First-principles data

r²SCAN gives Au2Nb5Ta3 (Amm2) (pressure: 4 GPa) a N(E) within ~0.2 eV of E_F of 0.865 states/eV per atom.
PBEsol gives WHf3C4 (Pm-3m) a heat of formation of -0.7 eV atom⁻¹.
HSE06 gives Co2MoNb (Cmmm) a calculated energy gap of 0.0 eV.
r²SCAN gives SnCd2Mg (P4/mmm) a N(E) within ~0.2 eV of E_F of 0.367 states/eV per atom, an arithmetic mean of the Voigt and Reuss shear moduli of 11.74 GPa, a Young's modulus E in the Hill approximation of 32.81 GPa, a c11 of 85.27 GPa, a c12 of 36.81 GPa and a c13 of 39.41 GPa.
r2SCANh gives VGdO4 (P4/nbm) a net spin moment of 1.2 μ_B/atom.
SevenNet-0 (machine-learned potential) predicts that InRbO2 (R-3m) (uniaxial strain ∥ [0001]: +3%, transverse dimensions constant) has an elastic strain energy of 6.260 meV atom⁻¹ and a tension-positive uniaxial stress of 4.047 GPa.
r²SCAN predicts that GaAlSTeSe (P1) has a CBM effective mass of 0.50 mₑ.
HSE06 predicts that CuScO2 (P-421m) has a calculated minimum direct band gap of 2.385 eV. Measurements on CuScO2 (3-layer polytype, R-3m) find an optical gap of 3.88 eV (powder, UV-vis absorption spectra).